Simulation summary

According to PET-OMAD-S (machine-learned potential), ZB indium phosphide (remark: without LO-TO splitting) has a highest zone-center phonon of 295 cm⁻¹. Experimentally, InP (F-43m) has a highest zone-centre phonon of 306.9 cm⁻¹ (zinc blende (B3), confocal micro-Raman).
According to PET-MAD-S 1.6 (machine-learned potential), Ba2SbTaO6 [P4/mmm] (at 8 GPa) has a volume of 14.0 Å³ per atom.
According to rev-vdW-DF2, MnGe3SSe3 [Pm] has a formation energy of -0.27 eV per atom.
According to HSEsol, cubic ScPb2BiO6 [Fm-3m] has a computed band gap of 3.50 eV.